Simulation summary

VB (#225), (110) surface, 7.6 Å thin film
functional: PBE
surface energy: 3.89 J/m²

HfZr2N3 (#164), (10-10) surface, 5.5 Å thin film
functional: PBEsol
density of states within about 0.2 eV of the Fermi level: 0.519 states/eV per atom

Al2AsP (P-4m2), neutral As vacancy, 32-atom cell, from the pure elements
functional: LDA
formation energy: 3.86 eV

InGaSTe (#31), (100) surface, 8.2 Å thin film
functional: HSE06@PBE
computed band gap: 0.90 eV

AlSc4N5 (#87), (100) surface, 13.9 Å thin film
functional: r²SCAN
ionization energy: 3.80 eV

Ag3NbS4 (#215)
functional: PBEsol
lattice constant a: 5.928 Å
density: 4.343 g/cm³
mean distance to the nearest neighbour: 2.396 Å
mean distance from S to its 4 nearest neighbours: 2.458 Å

B2NP (#160), (11-20) surface, 13.0 Å thin film
functional: LDA
work function: 4.85 eV

CrGaS2Br2 (#25), two-dimensional crystal, 1 layer thick
functional: LDA
ionization energy: 5.86 eV

C49 TiSi2 (#63), (001) surface, 8.9 Å thin film
functional: PET-OMAD-S (machine-learned potential)
surface energy: 1.85 J/m²

LiCuClBr (#156)
functional: PET-MAD-S 1.6 (machine-learned potential)
shear modulus (Hill average): 9.80 GPa
Young's modulus (Hill average): 27.07 GPa
elastic constant C11: 54.01 GPa
elastic constant C12: 34.84 GPa
elastic constant C13: 26.20 GPa
elastic constant C33: 57.73 GPa

α-Al2O3 (#167), zirconium dopant on an aluminum site (Zr(Al)), 1 of 16 replaced
functional: PBE
net spin moment of the cell: 1 μB
largest spin moment on one atom: 0.560 μB

Ni4GeSi (#31)
functional: PET-OMat-S (machine-learned potential)
volume: 11.4 Å³ per atom

CaAu2O4 (#88)
functional: PBEsol
formation energy: -1.17 eV per atom

Nb2V2CN3 (#44), (100) surface, 7.2 Å thin film
functional: r²SCAN
work function: 4.15 eV

MoPt2-type VPt2 (#71), (110) surface, 8.9 Å thin film
functional: PBE
surface energy: 1.99 J/m²

Ni3Sn4 (#12), (001) surface, 9.9 Å thin film
functional: PET-OMat-S (machine-learned potential)
surface energy: 0.84 J/m²

Zn8La4C4AsP3 (I4mm)
functional: PBE
volume: 18.8 Å³ per atom

orthorhombic GeS, two-dimensional crystal, 3 layers thick
functional: r²SCAN+rVV10
electron affinity: 3.55 eV
experimental value: GeS (Pnma): electron affinity 4.11 eV (photoemission ionisation energy minus band gap)

MgZn2O3 (#8), copper dopant on a magnesium site (Cu(Mg)) (site 1 of 2), 1 of 6 replaced
functional: PBEsol
substitution energy: 5.10 eV

Mn2GaAlSn2 (P4mm)
functional: PBEsol
density of states within about 0.4 eV of the Fermi level: 0.600 states/eV per atom
spin polarisation near the Fermi level: -15.58 %
largest spin moment on one atom: 2.205 μB

KZnBi (P4/nmm)
functional: LDA
computed gap between filled and empty levels: 0.000 eV

Hf2S (#194), (10-10) surface, 8.7 Å thin film
functional: PBEsol
work function: 3.97 eV

Pb4HfZrTi2O12 (I4mm)
functional: MACE-MPA-0+D3(BJ) (machine-learned potential)
formation energy: -2.60 eV per atom

Sn2Ge3Si7 (#156), neutral germanium monovacancy (V(Ge)) (site 2 of 3), 36-site supercell
functional: r²SCAN
density of states within about 0.4 eV of the Fermi level: 0.203 states/eV per atom